Simulation summary

When RbAuCl2 (P4/mmm) is calculated with r²SCAN+rVV10, the E_form is -1.27 eV per atom.
We ran HSE06 on SiB4CO6 (#186) and found that its computed VBM–CBM gap is 7.03 eV.
We ran PBE on AuCu3-type USn3 and found that its computed VBM–CBM gap is 0.00 eV. As measured, it has a band gap of 0 eV (a metal, no gap).
We ran r²SCAN+rVV10 on the manganese oxide MnO (#119) and found that its average volume per atom is 12.6 Å³/atom. Experimentally, MnO (Fm-3m) has a volume of 10.99 Å³/atom (diffraction).